[HSE06 hybrid DFT] C2NbTaTi2 (P3m1, no. 156), in the unit cell of TaNbMo2C2: calculated VBM–CBM gap = 0.00 eV
[HSE06 hybrid DFT] Br6InMgRb (P312, no. 149): calculated VBM–CBM gap = 4.02 eV
[r2SCAN meta-GGA] fluorite-type LaH2 (Fm-3m): calculated VBM–CBM gap = 0.00 eV; vs expt.: band gap = 0 eV (metallic, no gap)
[optB88-vdW] Bi4GeTe7 (P-3m1, no. 164): calculated VBM–CBM gap = 0.32 eV; vs expt.: band gap = 0.21 eV (electrical resistivity)
[r2SCAN meta-GGA] PbTe2 (I4/mcm, no. 140), +6.75% shear deformation between [110] and [001]: calculated VBM–CBM gap = 0.00 eV
[AM05] Fe4InTi6Zn (I4/mmm, no. 139): calculated VBM–CBM gap = 0.00 eV
[HSE06 hybrid DFT] Pt8SnGe (C2/m): calculated VBM–CBM gap = 0.00 eV
[mTASK] Ba2LaRuO6 (R-3), +1% uniaxial strain along [11-20] (remark: not the ground state): calculated VBM–CBM gap = 1.53 eV
[DFT (PBEsol)] GaN2Sc (P2/m, no. 10), under biaxial strain of +1.2% in the (100) plane: calculated VBM–CBM gap = 1.15 eV
[HSE06 hybrid DFT] PbSiSnSr2 (Pm, no. 6), in the unit cell of Sr2SnSiGe: calculated VBM–CBM gap = 0.00 eV
[HSE06 hybrid DFT] AsCdGaS (R3m, no. 160), under biaxial strain of -1% in the (0001) plane: calculated VBM–CBM gap = 1.46 eV
[CAM-B3LYP] Cl6GeScTl (P312, no. 149): calculated VBM–CBM gap = 7.08 eV